Calculated properties

## rock salt BiSe, under 1 GPa pressure
PBE+D4 results
density of states within about 0.2 eV of the Fermi energy: 0.717 states/eV per atom
mean Fermi velocity ⟨vF⟩: 9.997 10⁵ m/s

## orthorhombic In2AuGaP4 (Pmm2, no. 25), -1.2% equibiaxial strain in (100)
LDA results
density of states within about 0.2 eV of the Fermi energy: 0.361 states/eV per atom

## tetragonal PbSb (I-4m2, no. 119)
PBE results
remark: doubtful
density of states within about 0.2 eV of the Fermi energy: 0.476 states/eV per atom
mean Fermi velocity ⟨vF⟩: 9.681 10⁵ m/s

## rhombohedral NiFe (R-3m, no. 166), +1% equibiaxial strain in (0001)
PBE results
density of states within about 0.2 eV of the Fermi energy: 0.958 states/eV per atom
mean Fermi velocity ⟨vF⟩: 3.333 10⁵ m/s
spin polarisation in the vicinity of the Fermi level: -64.90 %
max. atomic spin moment ms: 2.596 μB
⟨σ∥⟩ (tension positive): 3.421 GPa
experiment: unstrained Fe0.5Ni0.5 (alloy, Fm-3m): ordered moment 2.6 μB (for Fe, neutron diffraction and magnetometry)

## rhombohedral SiRu (R-3m, no. 166)
LDA results
density of states within about 0.2 eV of the Fermi energy: 0.529 states/eV per atom
mean Fermi velocity ⟨vF⟩: 6.297 10⁵ m/s

## orthorhombic NaFeF3 (Cmcm, no. 63), FM spin arrangement
PBEsol results
density of states within about 0.2 eV of the Fermi energy: 0.542 states/eV per atom
spin polarisation in the vicinity of the Fermi level: -100 %
max. atomic spin moment ms: 3.396 μB
experiment: NaFeF3 (Pnma): ordered moment 4.25 μB (for Fe, at 2 K, by neutron diffraction, on a powder)

## SnTiS4 (P-4m2)
LDA results
density of states within about 0.2 eV of the Fermi energy: 0.109 states/eV per atom

## monoclinic W4Mo3 (C2/m, no. 12)
LDA results
density of states within about 0.2 eV of the Fermi energy: 0.545 states/eV per atom

## monoclinic Au2Ni3Sn2 (C2/m, no. 12)
revPBE results
density of states within about 0.2 eV of the Fermi energy: 0.689 states/eV per atom

## PtWSi (P-62m), at 3 GPa
PBE results
density of states within about 0.2 eV of the Fermi energy: 0.507 states/eV per atom

## hexagonal WMoN2 (P63/mmc, no. 194), +3% (0001) biaxial strain, out-of-plane dimension fixed
PBEsol results
density of states within about 0.2 eV of the Fermi energy: 0.386 states/eV per atom
strain energy per atom: 46.12 meV atom⁻¹
⟨σ∥⟩ (tension positive): 23.38 GPa

## trigonal TiCoNiSi6 (P3m1, no. 156), -2% [1-100] uniaxial strain
PBEsol results
remark: doubtful: the average over energy may be far from the value at the Fermi level itself, and can even change the other way
density of states within about 0.2 eV of the Fermi energy: 0.249 states/eV per atom

## hexagonal TaMoN2Br2 (P-6m2, no. 187)
LDA results
density of states within about 0.2 eV of the Fermi energy: 0.778 states/eV per atom

## PbReS2Se2 (P3m1)
rev-vdW-DF2 results
density of states within about 0.2 eV of the Fermi energy: 0.791 states/eV per atom

## trigonal AuCuPdSn (P3m1, no. 156)
PBEsol results
density of states within about 0.2 eV of the Fermi energy: 0.445 states/eV per atom
mean Fermi velocity ⟨vF⟩: 7.393 10⁵ m/s

## AuPd4 (R-3m)
PW91 results
density of states within about 0.2 eV of the Fermi energy: 1.757 states/eV per atom

## Pt2GeSi (P21/m)
PBE results
density of states within about 0.2 eV of the Fermi energy: 0.269 states/eV per atom

## FeB-type TiSi (Pnma, no. 62), +0.75% [001] uniaxial strain
AM05 results
density of states within about 0.2 eV of the Fermi energy: 0.304 states/eV per atom
strain energy per atom: 0.787 meV atom⁻¹
uniaxial stress (+ tensile, − compressive): 2.171 GPa

## NbSe2, 2D form, uniaxially strained in-plane by +0.5%, normal to a shortest lattice vector
GFN1-xTB (tight binding) results
density of states within about 0.2 eV of the Fermi energy: 1.601 states/eV per atom
strain energy per atom: 0.059 meV atom⁻¹
σ2D (uniaxial, tensile positive): 0.086 N/m

## VSe2, 2D form
PBEsol results
remark: doubtful
density of states within about 0.2 eV of the Fermi energy: 0.567 states/eV per atom
max. atomic spin moment ms: 0.539 μB

## hexagonal Mn3Ni3SbP2 (P-6, no. 174), same cell size and shape as Mn3Ni3AsP2
PBEsol results
density of states within about 0.2 eV of the Fermi energy: 0.626 states/eV per atom
spin polarisation in the vicinity of the Fermi level: -62.50 %
max. atomic spin moment ms: 2.260 μB

## hexagonal NbMoN2 (P-6m2, no. 187)
PBEsol results
density of states within about 0.2 eV of the Fermi energy: 0.435 states/eV per atom
mean Fermi velocity ⟨vF⟩: 4.062 10⁵ m/s

## cubic Au2NiSn (Fm-3m, no. 225)
LDA results
density of states within about 0.2 eV of the Fermi energy: 0.540 states/eV per atom
mean Fermi velocity ⟨vF⟩: 6.459 10⁵ m/s

## L10 FePd
WC results
density of states within about 0.2 eV of the Fermi energy: 0.630 states/eV per atom
mean Fermi velocity ⟨vF⟩: 4.924 10⁵ m/s
spin polarisation in the vicinity of the Fermi level: -56.01 %
max. atomic spin moment ms: 2.957 μB
experiment: ordered moment 3.01 μB (for Fe, extrapolated from room temperature to 0 K, by neutron diffraction)